fluorite-type SnO2 (Fm-3m) | PBE | cell volume per atom 12 Å³ per atom; vs measured: SnO2 (P42/mnm): volume = 11.92 Å³/atom (diffraction)
VCoSi (F-43m) | PET-OMat-S (machine-learned potential) | GH 95.86 GPa | E_VRH 246.2 GPa | elastic stiffness c11 315.4 GPa | elastic stiffness c12 127.7 GPa | elastic stiffness c44 97.22 GPa | Poisson's ratio (Voigt–Reuss–Hill average) 0.284
Pt-Ga-Bi compound Pt2GaBi (Pmmn, orthorhombic) | rev-vdW-DF2 (remark: without LO-TO splitting) | highest-frequency Γ mode without LO–TO splitting 220 cm-1
TiTaCo2Si2 (Pmn21) | PBEsol | average DOS within approximately ±0.4 eV of the Fermi level 0.643 states/eV per atom
CsGeBr2I (Amm2, orthorhombic) | r2SCAN | unit-cell parameter a 5.905 Å | b-axis length 8.044 Å | lattice parameter c 8.208 Å | ρ 4.193 g/cc | ⟨dNN⟩ 2.907 Å
α-GeTe (R3m), +0.5% uniaxial strain along [11-20] | LDA | E_strain 0.159 meV/atom | tension-positive uniaxial stress 0.397 GPa
indium gallium aluminum phosphide InGa2AlP4 (P-4m2, tetragonal), +4.5% strain along the [001] axis, no transverse cell relaxation | HSE06@PBE | calculated minimum direct band gap 1.953 eV
bismuth titanium aluminum oxide Bi2TiAlO6 (P4/mmm, tetragonal) | PBE | formation enthalpy -2.0 eV atom⁻¹
Pb2SbTaO6 (P4/mmm, tetragonal), under 8 GPa | PBEsol | calculated bandgap energy 0.0 eV
CaSO4 (F-43m, cubic) | MACE-MPA-0+D3(BJ) (machine-learned potential) | cell volume per atom 25 Å³ per atom; vs measured: CaSO4 (Cmcm): volume = 12.71 Å³/atom (diffraction)
Al2PAs (R3m, rhombohedral), uniaxial [0001] strain of +0.5% | PBEsol | lowest Γ-point phonon frequency excluding acoustic modes (imaginary reported as negative) 86.15 cm-1 | mean high-frequency relative permittivity 8.947
rock-salt NaF, +2% (111) biaxial strain | PET-OMat-S+D3(BJ) (machine-learned potential) | cell volume per atom 13 Å³ per atom; vs measured: unstrained NaF (Fm-3m): volume = 12.49 Å³/atom (341 K, diffraction)
ruthenium mercury silicide Ru2HgSi (P4/mmm, tetragonal), uniaxial [110] strain of -1.2% | PBEsol | cell volume per atom 14 Å³ per atom
TaAsCl, 2D sheet, uniaxial ε = +3.2% along the shortest lattice translation | PET-MAD-S 1.6 (machine-learned potential) (remark: without LO-TO splitting) | highest-frequency Γ mode without LO–TO splitting 296 cm-1
Na6AsPO8 (P23), at 2.5 GPa | r2SCAN (remark: doubtful) | reciprocal of the direction-averaged inverse hole effective mass 4.536 m_e
Al3PAs2 (Imm2, orthorhombic) | PET-MAD-S 1.6+D3(BJ) (machine-learned potential) | cell volume per atom 22 Å³ per atom
Fe-Co-Ni compound Fe3Co2Ni (P4/mmm, tetragonal), +5.4% shear deformation between [100] and [001] | PBEsol | calculated bandgap energy 0.0 eV
ZnSnO2 (P4/nmm) | LDA | formation enthalpy -1.4 eV atom⁻¹
Sn2Si3Ge5 (C2, monoclinic) | GFN1-xTB (tight binding) (remark: without LO-TO splitting) | highest-frequency Γ mode without LO–TO splitting 350 cm-1
molybdenum nitride Mo8N5 (P-4m2, tetragonal) | PET-OMat-S (machine-learned potential) | lowest Γ-point phonon frequency excluding acoustic modes (imaginary reported as negative) -156.0 cm-1
Ge3Si3N8 (R-3m, rhombohedral) | r2SCAN | reciprocal of the direction-averaged inverse hole effective mass 0.804 m_e
nickel palladium rhodium sulfide NiPdRh4S8 (F-43m, cubic) | MACE-MPA-0 (machine-learned potential) | cell volume per atom 17 Å³ per atom
lonsdaleite (C) | GW (G₀W₀@PBE) | calculated bandgap energy 4.5 eV; vs measured: C (diamond, Fd-3m): band gap = 5.47 eV
iron boride FeB (Pnma, orthorhombic), uniaxial [001] strain of -1% | PBEsol | cell volume per atom 8 Å³ per atom; vs measured: unstrained FeB (Pnma): volume = 8.23 Å³/atom (300 K, diffraction)